Cs2SnGe3O9 (P63/m): calculated and measured properties

### Volume
| source | value | notes |
|---|---|---|
| experiment | 16.06 Å³/atom | diffraction |
| r2SCAN+rVV10 | 16 Å³/atom | calculated |
| r²SCAN | 16.24 Å³/atom | calculated |
| HSE | 16.35 Å³/atom | calculated |